Computed values

With r²SCAN, we obtain for Ga₃AlO₆ (R3̄) a pressure dependence ∂νi/∂P of the highest-frequency vibration of 4.2 cm-1/GPa, a Gruneisen parameter of the highest phonon mode of 1.35, a minimum mode Grüneisen parameter for frequencies at or above 50 cm-1 of 0.93 and a modulus of volume elasticity of 240 GPa. With r2SCAN+rVV10, we obtain for rock-salt scandium monoantimonide a pressure dependence ∂νi/∂P of the highest-frequency vibration of 6.1 cm-1/GPa, a Gruneisen parameter of the highest phonon mode of 2.03, a minimum mode Grüneisen parameter for frequencies at or above 50 cm-1 of 2.03 and a modulus of volume elasticity of 72 GPa. Measurements on ScSb (Fm-3m) find a bulk modulus of 58 GPa (powder, synchrotron X-ray diffraction under pressure). With r²SCAN, we obtain for BaAl₄Sb₂O₁₂ (I4/m) a pressure dependence ∂νi/∂P of the highest-frequency vibration of 6.3 cm-1/GPa, a Gruneisen parameter of the highest phonon mode of 1.24, a minimum mode Grüneisen parameter for frequencies at or above 50 cm-1 of -0.41 and a modulus of volume elasticity of 162 GPa. With r²SCAN, we obtain for spinel ZnGa2O4 (Fd-3m) a pressure dependence ∂νi/∂P of the highest-frequency vibration of 4.8 cm-1/GPa, a Gruneisen parameter of the highest phonon mode of 1.35, a minimum mode Grüneisen parameter for frequencies at or above 50 cm-1 of 0.3 and a modulus of volume elasticity of 198 GPa. In the lab, ZnGa2O4 (Fd-3m) shows a bulk modulus of 233 GPa (spinel). Calculations on BaLu₂O₄ (Pnma) with r²SCAN yield a pressure dependence ∂νi/∂P of the highest-frequency vibration of 5.3 cm-1/GPa, a Gruneisen parameter of the highest phonon mode of 1.23, a minimum mode Grüneisen parameter for frequencies at or above 50 cm-1 of 0.3 and a modulus of volume elasticity of 135 GPa. With r²SCAN, we obtain for CaCu2Si2 (I4/mmm) a pressure dependence ∂νi/∂P of the highest-frequency vibration of 8.0 cm-1/GPa, a Gruneisen parameter of the highest phonon mode of 1.98, a minimum mode Grüneisen parameter for frequencies at or above 50 cm-1 of 1.48 and a modulus of volume elasticity of 100 GPa. In experiments on it, the bulk modulus is 93 GPa. Calculations on cubic perovskite lanthanum aluminum oxide with r²SCAN yield a pressure dependence ∂νi/∂P of the highest-frequency vibration of 6.0 cm-1/GPa, a Gruneisen parameter of the highest phonon mode of 1.91, a minimum mode Grüneisen parameter for frequencies at or above 50 cm-1 of 1.18 and a modulus of volume elasticity of 212 GPa. Measurements on LaAlO3 (R-3c) find a bulk modulus of 195.8 GPa (average of Carpenter et al.'s measured elastic constants). With r²SCAN, we obtain for K2NiF4-type SRO214 a pressure dependence ∂νi/∂P of the highest-frequency vibration of 11.0 cm-1/GPa, a Gruneisen parameter of the highest phonon mode of 2.54, a minimum mode Grüneisen parameter for frequencies at or above 50 cm-1 of 0.67 and a modulus of volume elasticity of 145 GPa.